Formula & Space group & System & Functional & Remark & Result & measured \\
\hline
monoclinic Mn$_3$FePd$_4$ & P2/m & - & GGA-PBEsol & - & magnetic moment per atom 2.00 μ_B/atom & - \\
monoclinic C$_5$H$_7$N$_3$O$_3$ & P2$_1$/c & at 2 GPa & r2SCAN+D3(BJ) & - & cell volume per atom 8.2 Å3/atom & C5H7N3O3 (P21/c) at ambient pressure: volume = 9.69 Å³/atom (200 K, diffraction) \\
KLaSn2O6 & P4/mmm & - & BLYP & - & CBM effective mass 0.20 m₀ & - \\
monoclinic CuF$_3$ & C2/m & - & SOGGA11-X & - & imaginary part of the refractive index at 589 nm 0.000 & - \\
rhombohedral C$_4$Cl$_3$CoO$_4$Si & R3 & uniaxial strain ∥ [11$\bar{2}$0]: +1.5%, transverse dimensions constant & DD-PBE0 & - & calculated band gap 7.49 eV & - \\
monoclinic Ba$_2$PbZr$_3$O$_9$ & C2 & ε$_{biax}$ = +1.2% in the (100) plane & HSE & - & calculated band gap 4.72 eV & - \\
CuCo7 & P-6m2 & - & HSE & doubtful: the cell isn't fully relaxed & DOS within ~0.2 eV of E$_F$ 0.255 states/eV per atom; spin polarization ratio near the Fermi energy -9.95 %; largest local magnetic moment (spin contribution) 2.283 μ_B & - \\
NaCl-type InP & - & at 1 GPa & GFN1-xTB (tight binding) & - & B$_0$ 105 GPa & InP (6-coordinate, Fm-3m): bulk modulus = 130 GPa (high-pressure phase) \\
tetragonal CdZrN$_2$ & I4$_1$/amd & - & r²SCAN & - & cell volume per atom 13.0 Å3/atom & - \\
cubic TeF$_6$ & Im$\bar{3}$m & at 6 GPa & r²SCAN & doubtful & m$_h$* (harmonic average over directions) 4.641 m₀ & - \\
W2VSe4Te2 & P3m1 & -2% biaxial strain in the (0001) plane & rVV10 & - & cell volume per atom 22.8 Å3/atom & - \\
Bi2GaSbTe6 & Pm & Pm order with 50% unlike pairs & rVV10 & - & configurational energy relative to the ordered Pm structure containing 30% unlike pairs -2.816 meV per atom & - \\
rhombohedral PbCdSTe & R3m & - & MACE-MPA-0 (machine-learned potential) & - & lowest optical phonon frequency at Γ (imaginary shown as negative) 17.78 cm-1 & - \\
tetragonal ZrMn$_2$Pd$_9$ & P4/mmm & - & GGA-PBEsol & - & formation energy from the elements -0.42 eV atom⁻¹ & - \\
tetragonal Ca$_2$FeO$_3$Cl & P4/nmm & ε$_{biax}$ = +1% in the (001) plane & GGA-PBEsol & - & DOS within ~0.4 eV of E$_F$ 0.389 states/eV per atom; spin polarization ratio near the Fermi energy -68.97 %; largest local magnetic moment (spin contribution) 3.421 μ_B; strain energy E$_s$ 1.319 meV per atom; mean biaxial stress (tension positive) 1.948 GPa & Ca2FeO3Cl (P4/nmm): ordered moment = 3.89 μB (for Fe, at 4 K, by neutron diffraction, on a powder) \\
orthorhombic BaCu$_2$Bi$_4$ & Cmmm & - & rev-vdW-DF2 & - & DOS within ~0.2 eV of E$_F$ 0.518 states/eV per atom & - \\
Co5Ni2Si2Ge2 & P3m1 & - & MACE-MPA-0 (machine-learned potential) & - & formation energy from the elements -0.30 eV atom⁻¹ & - \\
monoclinic C$_2$H$_{12}$Tl$_2$N$_2$ & P2$_1$/c & - & PET-MAD-S 1.6+D3(BJ) (machine-learned potential) & - & cell volume per atom 11.1 Å3/atom & - \\
rhombohedral AgNCO & R3m & - & HSE & - & cell volume per atom 16.1 Å3/atom & - \\
hexagonal HfPdNiAl & P6$_3$mc & - & rSCAN & - & DOS within ~0.2 eV of E$_F$ 0.556 states/eV per atom; ΔE relative to P$\bar{3}$m1 14.62 meV per atom & - \\
tetragonal Cs$_2$AuH$_5$ & I4mm & ε$_{biax}$ = -3% in the (001) plane & HSE03 & - & calculated minimum vertical band gap 2.046 eV; m$_h$* (harmonic average over directions) 1.332 m₀ & - \\
beta-V$_2$O$_5$ & - & ε$_{biax}$ = +2% in the (001) plane & LDA (VWN) & - & m$_h$* (harmonic average over directions) 2.145 m₀ & - \\
monoclinic Sr$_2$CaIrS$_6$ & P2$_1$/c & - & r²SCAN & - & unit cell dimension a 5.708 Å; b lattice parameter 7.664 Å; c 11.48 Å; crystallographic density D$_x$ 4.396 g/cm3; mean nearest-neighbor separation 2.489 Å; angle between the a and c axes of the conventional cell 115.5 ° & - \\
NbMnFe & Imma & - & PET-OMat-S (machine-learned potential) & - & formation energy from the elements -0.15 eV atom⁻¹ & - \\
orthorhombic C$_2$H$_6$Cl$_5$SeTa & Cmc2$_1$ & - & rVV10 & - & m$_h$* (harmonic average over directions) 3.476 m₀ & - \\
tetragonal AgCu$_2$GaTe$_4$ & I$\bar{4}$2m & - & HSE & - & DOS within ~0.2 eV of E$_F$ 0.525 states/eV per atom & - \\
monoclinic AlTa$_2$W$_8$ & C2/m & - & GGA-PBEsol & - & B$_0$ 273 GPa & - \\
monoclinic HfTi$_2$PdNi$_3$P$_4$ & Pm & at 6 GPa & HSE & - & cell volume per atom 13.6 Å3/atom & - \\
triclinic La$_4$Sc$_3$InO$_{12}$ & P$\bar{1}$ & constrained to the La$_4$InGa$_3$O$_{12}$ lattice & HSE & - & calculated minimum vertical band gap 6.263 eV & - \\
hexagonal Ti$_3$Pt$_3$Si$_2$Ge & P$\bar{6}$ & - & MACE-MPA-0 (machine-learned potential) & - & B$_0$ 163 GPa & - \\
monoclinic ZnN$_6$ & C2 & at 2 GPa & vdW-DF2 & - & median optical transition energy 5.646 eV & - \\
Cr4AgHgSe8 & F-43m & spins parallel & TM & - & cell volume per atom 21.6 Å3/atom & - \\